Simulation summary

compound  symmetry  functional  remark  result  experiment
BeB2O4  P-1  r²SCAN  -  lattice thermal conductivity along the a axis at room temperature from the Boltzmann transport equation with r2SCAN 78.06 W/m·K; BTE-calculated b-direction phonon thermal conductivity κph at room temperature in r2SCAN 106.84 W/m·K; κL along c at room temperature (r2SCAN-BTE) 63.07 W/m·K; Λ50 at room temperature (phonon BTE, r2SCAN) 185.9 nm; mean κ_lat at room temperature with no phonon–isotope scattering (r2SCAN phonon BTE) 83.77 W/m·K; four-phonon scattering rate of heat-carrying phonons normalized to their total rate at room temperature (Boltzmann equation, r2SCAN functional) 1.8 %  -
γ-In2Se3  -  r2SCAN+rVV10  -  lattice thermal conductivity along the a axis at room temperature from the Boltzmann transport equation with r2SCAN 1.28 W/m·K; BTE-calculated b-direction phonon thermal conductivity κph at room temperature in r2SCAN 1.28 W/m·K; κL along c at room temperature (r2SCAN-BTE) 1.26 W/m·K; Λ50 at room temperature (phonon BTE, r2SCAN) 65.7 nm; mean κ_lat at room temperature with no phonon–isotope scattering (r2SCAN phonon BTE) 1.29 W/m·K; four-phonon scattering rate of heat-carrying phonons normalized to their total rate at room temperature (Boltzmann equation, r2SCAN functional) 8.6 %  In2Se3 (α): thermal conductivity 1.05 W/(m K) (300 K); In2Se3 (β, R-3m): thermal conductivity 60 W/(m K) (in the basal plane, 35 nm thick layer, micro-Raman with FEA)
As4Ga2MgSi  I-42m, no. 121  r²SCAN  -  lattice thermal conductivity along the a axis at room temperature from the Boltzmann transport equation with r2SCAN 21.45 W/m·K; BTE-calculated b-direction phonon thermal conductivity κph at room temperature in r2SCAN 21.45 W/m·K; κL along c at room temperature (r2SCAN-BTE) 20.71 W/m·K; Λ50 at room temperature (phonon BTE, r2SCAN) 230.5 nm; mean κ_lat at room temperature with no phonon–isotope scattering (r2SCAN phonon BTE) 21.46 W/m·K; four-phonon scattering rate of heat-carrying phonons normalized to their total rate at room temperature (Boltzmann equation, r2SCAN functional) 9.0 %  -
As2HgSr2  Cmc2_1, no. 36  r2SCAN+rVV10  -  lattice thermal conductivity along the a axis at room temperature from the Boltzmann transport equation with r2SCAN 1.55 W/m·K; BTE-calculated b-direction phonon thermal conductivity κph at room temperature in r2SCAN 0.82 W/m·K; κL along c at room temperature (r2SCAN-BTE) 1.14 W/m·K; Λ50 at room temperature (phonon BTE, r2SCAN) 29.9 nm; mean κ_lat at room temperature with no phonon–isotope scattering (r2SCAN phonon BTE) 1.17 W/m·K; four-phonon scattering rate of heat-carrying phonons normalized to their total rate at room temperature (Boltzmann equation, r2SCAN functional) 8.4 %  -
MgMnTeO6  P-31c  r²SCAN  without scattering by spins  lattice thermal conductivity along the a axis at room temperature from the Boltzmann transport equation with r2SCAN 16.26 W/m·K; BTE-calculated b-direction phonon thermal conductivity κph at room temperature in r2SCAN 16.26 W/m·K; κL along c at room temperature (r2SCAN-BTE) 6.36 W/m·K; mean κ_lat at room temperature with no phonon–isotope scattering (r2SCAN phonon BTE) 13.28 W/m·K; r2SCAN-BTE phonon thermal conductivity at room temperature, maximised over all directions 16.26 W/m·K  -
O16Sn7Ti  Immm, no. 71  r²SCAN  -  lattice thermal conductivity along the a axis at room temperature from the Boltzmann transport equation with r2SCAN 23.98 W/m·K; BTE-calculated b-direction phonon thermal conductivity κph at room temperature in r2SCAN 21.74 W/m·K; κL along c at room temperature (r2SCAN-BTE) 24.69 W/m·K; Λ50 at room temperature (phonon BTE, r2SCAN) 75.0 nm; mean κ_lat at room temperature with no phonon–isotope scattering (r2SCAN phonon BTE) 24.18 W/m·K; four-phonon scattering rate of heat-carrying phonons normalized to their total rate at room temperature (Boltzmann equation, r2SCAN functional) 3.9 %  -
Cu3La3Sb4  I-43d, no. 220  r²SCAN  -  lattice thermal conductivity along the a axis at room temperature from the Boltzmann transport equation with r2SCAN 2.65 W/m·K; BTE-calculated b-direction phonon thermal conductivity κph at room temperature in r2SCAN 2.65 W/m·K; κL along c at room temperature (r2SCAN-BTE) 2.65 W/m·K; Λ50 at room temperature (phonon BTE, r2SCAN) 25.6 nm; mean κ_lat at room temperature with no phonon–isotope scattering (r2SCAN phonon BTE) 2.68 W/m·K; four-phonon scattering rate of heat-carrying phonons normalized to their total rate at room temperature (Boltzmann equation, r2SCAN functional) 7.2 %  thermal conductivity 2.5 W/(m K) (300 K, less the electrons' part)
AlO4Sb  P2_1/c, no. 14  r²SCAN  -  lattice thermal conductivity along the a axis at room temperature from the Boltzmann transport equation with r2SCAN 30.51 W/m·K; BTE-calculated b-direction phonon thermal conductivity κph at room temperature in r2SCAN 20.02 W/m·K; κL along c at room temperature (r2SCAN-BTE) 28.28 W/m·K; Λ50 at room temperature (phonon BTE, r2SCAN) 56.6 nm; mean κ_lat at room temperature with no phonon–isotope scattering (r2SCAN phonon BTE) 24.53 W/m·K; four-phonon scattering rate of heat-carrying phonons normalized to their total rate at room temperature (Boltzmann equation, r2SCAN functional) 2.7 %  -